PtNb4Ta5 (P4/mmm)
functional: r²SCAN+SOC
remark: doubtful: it includes the strain energy of another functional's geometry
formation energy from the elements: -0.15 eV atom⁻¹

BaAl2O4 (barium monoaluminate) (C2)
functional: DFT-LDA
formation energy from the elements: -3.51 eV atom⁻¹
observed: BaAl2O4 (P63): formation enthalpy -2324 kJ/mol (298 K, Kubaschewski's thermochemical tables)

RhCo3Sb8 (P1)
functional: DFT (PBEsol)
formation energy from the elements: -0.29 eV atom⁻¹

AuCu2Ca6 (P-31m)
functional: r2SCAN meta-GGA
formation energy from the elements: -0.18 eV atom⁻¹

Sn2AsTe (R3m)
functional: PET-MAD-S 1.6 (machine-learned potential)
formation energy from the elements: -0.08 eV atom⁻¹

AgCuPt2Mn4 (C222)
functional: HSE06 hybrid DFT
remark: not the ground state
formation energy from the elements: -0.38 eV atom⁻¹

Cu4Y3LaS4Te4 (P1)
functional: DFT-LDA
remark: doubtful: it includes the strain energy of another functional's geometry
formation energy from the elements: -1.28 eV atom⁻¹

InAgPd2Sc4 (R-3m)
functional: SevenNet-l3i5 (machine-learned potential)
formation energy from the elements: -0.61 eV atom⁻¹